First-principles data

When Co2Pd (P-3m1) is calculated with DFT (LDA), the lattice constant a is 2.562 Å and the lattice constant c is 6.154 Å.
We ran DFT (LDA) on a neutral sulfur-site vacancy (V_{S}) (next to 1 Si and 2 Sn) in SnSiS2Se2 (Pm) (24-atom supercell, referenced to the pure elements) (remark: doubtful: it includes the strain energy of another functional's geometry) and found that its formation energy is 1.6 eV.
We ran DFT (r2SCAN) on a neutral lithium-site vacancy (V_{Li}) in CsLiBr2 (P4/nmm) (32-atom simulation cell) (remark: doubtful) and found that its net spin moment of the cell is 0.014 μB and its largest spin moment on one atom is 0.062 μB.
When TiNbC2 (R-3m) is calculated with DFT (LDA), the density of states within about 0.4 eV of the Fermi level is 0.322 states/eV per atom.
When a 2D sheet of GeSb2S2Te2 (R3m) (1 layer thick) is calculated with rev-vdW-DF2 (remark: doubtful), the ionization energy is 5.2 eV.
We ran PET-OMat-S (machine-learned potential) on a neutral silicon-on-germanium antisite defect (Si_{Ge}) (site 1 of 3) in Ge3Si3N8 (Cc) (28-atom supercell, referenced to the pure elements) and found that its formation energy is -2.4 eV.
We ran MACE-MPA-0+D3(BJ) (machine-learned potential) on Be2Mg2ZnO5 (Imm2) and found that its formation energy is -2.5 eV per atom.
Measurements on NiSi (Pnma) find a work function of 4.82 eV. We ran DFT (PBE) on B20 nickel monosilicide(001) surface (P213) (6.7 Å thick layer) and found that its work function is 4.6 eV.
When a neutral nickel-on-aluminum antisite defect (Ni_{Al}) in NiAl (nickel monoaluminide) (R-3m) (+1.6% biaxial strain in the (0001) plane (cubic {111}), 32-atom supercell, Al-rich conditions) is calculated with rev-vdW-DF2 (remark: doubtful: it includes the strain energy of another functional's geometry), the formation energy is 1.3 eV.
When the (110) surface of WGeSi (I4mm) (11.5 Å film) is calculated with PET-OMAD-S (machine-learned potential), the surface energy is 1.9 J/m².
We ran DFT (PBEsol) on Li4BrCl3 (Pm-3m) and found that its mean electronic relative permittivity is 3.186, its long-wavelength refractive index (mean over directions) is 1.785 and its birefringence (extraordinary less ordinary index) is 0.000.
We ran MACE-MPA-0 (machine-learned potential) on Pb2Si2GeC3 (Fmm2) and found that its shear modulus (Hill average) is 34.71 GPa, its Young's modulus (Hill average) is 94.23 GPa and its highest zone-centre vibration of the computed cell is 638.3 cm⁻¹.
We ran DFT (PBE) on Pb3SSeTe(100) surface (I4mm) (8.7 Å thick layer) and found that its ionization energy is 4.6 eV.
As measured, Sb2Te3 (R-3m) has a volume of 31.97 Å³/atom (302 K, diffraction). When Sb2Te3 (antimony telluride) (R-3m) is calculated with PET-OMat-S+D3(BJ) (machine-learned potential), the volume is 32 Å³ per atom.
When a carbon atom occupying a nitrogen lattice site (C_{N}) (3-fold site) in Y2Nb2N4SeS (P-6m2) (25% C doping) is calculated with WC (remark: doubtful), the net spin moment of the cell is 0.344 μB and the largest spin moment on one atom is 0.129 μB.
When HfSnO4(010) surface (Cmmm) (3.4 Å thick layer) is calculated with DFT (PBE) (remark: doubtful: it includes the strain energy of another functional's geometry), the surface energy is 2.0 J/m².
When a 2D sheet of β-zirconium nitride chloride (2-layer slab) is calculated with r2SCAN+D3(BJ), the ionization energy is 6.8 eV.
When ZrWTe8 (P422) is calculated with PET-OMat-S (machine-learned potential) (remark: without LO-TO splitting), the highest zone-center phonon is 200 cm⁻¹.
When a neutral arsenic-site vacancy (V_{As}) (site 1 of 4) in Ga3AlAs4 (P3m1) (32-atom simulation cell) is calculated with DFT (r2SCAN) (remark: doubtful: the moment doesn't fit the electron count, so bands are partly filled on this k-mesh), the calculated gap between filled and empty levels is 0.000 eV.
When neutral interstitial oxygen (O_{i}) in LaBi2O4Cl (P4/mmm) (32-atom supercell, referenced to the pure elements) is calculated with SevenNet-l3i5 (machine-learned potential), the formation energy is 1.2 eV.
When CoNiGeSi (P4mm) is calculated with DFT (LDA) (remark: without LO-TO splitting), the highest zone-center phonon is 383 cm⁻¹.
When Mg2Zn3O5 (Cm) is calculated with DFT (r2SCAN), the lattice constant a is 10.67 Å, the lattice constant b is 3.232 Å and the lattice constant c is 7.891 Å.
We ran HSE06@PBE on Ga3PAs2(010) surface (Imm2) (18.0 Å thick layer) and found that its calculated band gap is 1.6 eV.
When RuAl2(110) surface (I4/mmm) (13.3 Å thick layer) is calculated with WC (remark: doubtful: it includes the strain energy of another functional's geometry), the surface energy is 1.9 J/m².